DD-r2SCANH with spin-orbit coupling run on K8SrPb3Cl16 in C2/m finished: calculated band gap = 5.57 eV
r²SCAN run on RuIr2Si2 in P-3m1, (0001) facet finished: surface energy = 2.22 J/m²
r²SCAN run on Co3Al2B2 in Cmmm finished: energy of the cheapest swap of two unlike atoms = 2.21 eV
r²SCAN run on ScRh4In3 in I4/mmm, (1 0 0) facet finished: surface energy = 1.42 J/m²
r²SCAN run on double perovskite Ba2YSbO6 finished: volume = 15.0 Å³ per atom
r²SCAN run on Cd2TeSe in R3m, element: Cd finished: mean screening shift of Cd 3d5/2 = 0.90 eV
GGA-PBEsol run on Sc6Bi5Te in C2/m finished: volume = 25.9 Å³ per atom
r²SCAN run on pyrochlore Sm2Sn2O7 finished: formation energy = -2.82 eV per atom; vs measured: formation enthalpy = -3059 kJ/mol (drop solution calorimetry with the oxides' enthalpies)
r²SCAN run on CaGaGeH in P3m1, (11-20) facet finished: surface energy = 0.88 J/m²
r2SCAN+rVV10 run on CuGa5O8 in F-43m finished: volume = 10.2 Å³ per atom
r²SCAN run on ReAl6 in Cmcm finished: density = 5.15 g/cm³, energy above competing phases = 15 meV/atom, cohesive energy = 4.37 eV/atom, states at Fermi level = 0.20 per eV per atom; vs measured: density = 5.1 g/cm³ (X-ray)
r²SCAN run on ZrRhSi in Pnma, (0 1 3) facet finished: surface energy = 2.16 J/m²
HSE06 run on Ca8Mn8AlSi7O32 in P1 (remark: the magnetic order is undecided) finished: largest atomic moment = 4.28 μB, magnetisation = 0.15 T, lead of parallel spins over the best other order = -7 meV per magnetic atom
r²SCAN run on Cu3SbS4 in Pmn21 finished: density = 4.73 g/cm³, energy above competing phases = 21 meV/atom, cohesive energy = 3.56 eV/atom, states at Fermi level = 0.03 per eV per atom; vs measured: Cu3SbS4 (famatinite, I-42m): density = 4.52 g/cm³
HSE06 run on chalcopyrite CuAlSe2 in I-42d finished: calculated least direct gap = 2.34 eV, calculated band gap with spin-orbit coupling = 2.29 eV; vs measured: band gap = 2.5 eV (optical absorption and thermoreflectance), band gap = 2.6 eV
derived from HSE06, and from the study of a defect (r2SCAN, against HSE06's band edges, with one trapped carrier's self-interaction removed) run on ZnGeO3 in Pnma, lithium on the zinc site finished: distance of the dopant's acceptor level from the nearer band edge = 0.67 eV
HSE06 run on RhMo7Se16 in P1 finished: calculated band gap = 0.72 eV
r2SCAN+U+rVV10 run on Na2CuF4 in P21/c finished: volume = 11.7 Å³ per atom; vs measured: volume = 12.26 Å³/atom (diffraction)
RPBE run on Th2Zr3Si4 in P41212, (1 1 0) facet (remark: on (110), with the saddle 1.21 eV below the gas) finished: barrier to splitting gaseous N2 in RPBE = 0.00 eV
r²SCAN run on Pb15Zr16NbO48 in P1 finished: calculated band gap = 0.87 eV
r2SCAN+rVV10 run on Ca3Ga2P4 in C2/c finished: formation energy = -1.05 eV per atom
r2SCAN, from the Fermi surface run on Hf2MnAl3 in R-3m finished: mean plasma frequency = 2.24 eV
r²SCAN run on hexagonal perovskite Ba5Ta4O15 finished: formation energy = -3.32 eV per atom
HSE06+D3 run on GeSe2 in Fdd2 finished: formation energy = -0.28 eV per atom; vs measured: GeSe2 (phase not stated): formation enthalpy = -93.2 kJ/mol (single crystal, 298.15 K, mean of two discrepant calorimetric methods, uncertainty 12 kJ/mol, fluorine combustion)